Computed values

As measured, S1 Se1 Sn1 (alloy, P-3m1) has a band gap of 1.59 eV (nanostructure, diffuse reflectance). GW (G₀W₀@HSE06) gives S1 Se1 Sn1 (#24) ((1+1) SL) (remark: doubtful: the k-mesh, or the interpolation on it, may be too coarse) a theoretical band-gap energy of 3.26 eV.

DFT-HSE06 gives MgHgCd2Se4 (I-4) (1 + 1 superlattice) a theoretical band-gap energy of 1.55 eV.

DFT-PBEsol gives Al2 Ga1 Hf2 W1 (#12) a theoretical band-gap energy of 0.00 eV.

DFT-PBEsol gives Ca2 Ge1 O6 Si1 (#225) ((1+1) SL) a theoretical band-gap energy of 2.09 eV.

DFT-HSE06 gives MnPtNi6 (P4/mmm) (2 + 2 superlattice) a theoretical band-gap energy of 0.00 eV.

DFT-HSE06 gives Ge1 Li2 Se3 (#9) a theoretical band-gap energy of 2.70 eV.

r2SCAN+rVV10 predicts that Ga1 Ge1 Si1 Y1 (#123) ((1+1) SL) has a theoretical band-gap energy of 0.00 eV.

M05-2X predicts that Br2 F2 K1 Rb1 (#67) ((2+2) SL) has a theoretical band-gap energy of 6.40 eV.

DFT-HSE06 gives Rh6IrPt (P4/mmm) (1 + 1 superlattice) a theoretical band-gap energy of 0.00 eV.

DFT-HSE06 gives Co1 Ni1 Si2 (#25) ((1+1) SL) a theoretical band-gap energy of 0.00 eV.

HSEsol gives Cr1 Mo1 P2 (#187) ((4+4) SL) a theoretical band-gap energy of 0.00 eV.

AM05 predicts that C1 Ge1 Pb1 (#109) has a theoretical band-gap energy of 0.00 eV.